{"compound": "In3BP4", "space_group": "P-43m, No. 215", "method": "DFT (PBE)", "formation energy per atom [eV/atom]": -0.07}
{"compound": "BaSrTi2O6", "space_group": "Imm2, No. 44", "method": "MACE-MPA-0 (machine-learned potential)", "formation energy per atom [eV/atom]": -3.26}
{"compound": "Al3PAsSb", "space_group": "P3m1, No. 156", "method": "r2SCAN meta-GGA", "m_e* [m₀]": 0.34}
{"compound": "TaNbN2", "space_group": "P4/mmm, No. 123", "method": "DFT (PBEsol)", "remark": "doubtful", "N(E) within ~0.2 eV of E_F [states/eV per atom]": 0.442, "mean magnitude of the group velocity on the Fermi surface [10⁵ m/s]": 8.233}
{"compound": "Ru4GeSi3", "space_group": "R3, No. 146", "method": "PET-OMat-S (machine-learned potential)", "remark": "without LO-TO splitting", "top zone-centre optical mode [cm^-1]": 421}
{"compound": "anti-Ruddlesden-Popper Ca4Sb2O", "space_group": "I4/mmm, No. 139", "system": "+0.8% biaxial strain in the (001) plane", "method": "DFT (PBEsol)", "remark": "without LO-TO splitting", "top zone-centre optical mode [cm^-1]": 329}
{"compound": "NaLiSiH6", "space_group": "F-43m", "system": "-0.5% uniaxial strain along [111]", "method": "PBEsol+D3(BJ)", "remark": "without LO-TO splitting", "top zone-centre optical mode [cm^-1]": 1981}
{"compound": "NiAl", "space_group": "R-3m, No. 166", "system": "-1.6% uniaxial strain along [1-100]", "method": "MACE-MPA-0 (machine-learned potential)", "average volume per atom [Å³ per atom]": 12.4, "experiment": "unstrained NiAl (Pm-3m): volume 11.96 Å³/atom (diffraction)"}
{"compound": "AlCl2", "space_group": "Pnna, No. 52", "system": "on the lattice of GaCl2", "method": "r2SCAN meta-GGA", "calculated E_g^dir [eV]": 3.801}
{"compound": "Tl2N2O3S3", "space_group": "Pm, No. 6", "system": "on the lattice of Cs2N2O3S3", "method": "DFT (PBEsol)", "average nearest-neighbor distance [Å]": 1.702, "mean radius of the first coordination shell around the thallium site [Å]": 3.587}
{"compound": "Al2Ge4O11", "space_group": "P-1, No. 2", "method": "PBE0@PBE", "calculated E_g^dir [eV]": 4.989}
{"compound": "HfZrCrN3", "space_group": "P3m1, No. 156", "system": "+1.5% uniaxial strain along [1-100]", "method": "DFT (PBEsol)", "average volume per atom [Å³ per atom]": 10.5}
{"compound": "CsW2Se6", "space_group": "Fd-3m, No. 227", "method": "DFT (PBE)", "formation energy per atom [eV/atom]": -0.24}
{"compound": "InGaAs2", "space_group": "P3m1", "system": "+1.5% biaxial strain in the (11-20) plane", "method": "DFT (PBE)", "strain energy [meV atom⁻¹]": 3.929, "mean in-plane stress σ_∥ (positive = tensile) [GPa]": 1.599}
{"compound": "InGaSb2", "space_group": "P3m1, No. 156", "system": "-1% uniaxial strain along [11-20]", "method": "HSE06 hybrid DFT", "remark": "doubtful: the step to a band edge, which was taken from another method's bands, may not hold here", "calculated E_g [eV]": 0.00, "experiment": "unstrained Ga0.5In0.5Sb (alloy, F-43m): band gap 0.43 eV"}
{"compound": "RuNb2N3", "space_group": "P-3m1, No. 164", "method": "DFT (PBE)", "average volume per atom [Å³ per atom]": 10.4}
{"compound": "body-centered cubic Au", "method": "r2SCAN meta-GGA", "average volume per atom [Å³ per atom]": 17.7, "experiment": "Au (Fm-3m): volume 16.88 Å³/atom (293 K, diffraction)"}
{"compound": "GeSi5N8", "space_group": "I-4, No. 82", "system": "at 4 GPa", "method": "GFN1-xTB (tight binding)", "average volume per atom [Å³ per atom]": 10.4}
{"compound": "YFe2", "space_group": "Fd-3m, No. 227", "method": "DFT (PBEsol)", "average volume per atom [Å³ per atom]": 15.2}
{"compound": "CsCl-type TlBr", "space_group": "Pm-3m", "system": "on the lattice of TlI", "method": "DFT (PBE)", "m_e* [m₀]": 0.24, "experiment": "unstrained TlBr (Pm-3m): electron mass 0.52 m_e (polaron mass, cyclotron resonance)"}
{"compound": "ZrTi3O8", "space_group": "C222, No. 21", "system": "+1% uniaxial strain along [010]", "method": "DFT (PBE)", "distance from titanium to the furthest atom in its first coordination sphere [Å]": 2.099, "average lateral strain [%]": -0.305}
{"compound": "HfZrO4", "space_group": "Pc, No. 7", "method": "DFT (PBEsol)", "average volume per atom [Å³ per atom]": 11.1}
{"compound": "GeSi7", "space_group": "Pmm2", "system": "at 4 GPa", "method": "rSCAN", "average volume per atom [Å³ per atom]": 19.7}
{"compound": "PtNi3GeSi3", "space_group": "Pm, No. 6", "method": "DFT (PBEsol)", "N(E) within ~0.2 eV of E_F [states/eV per atom]": 0.288}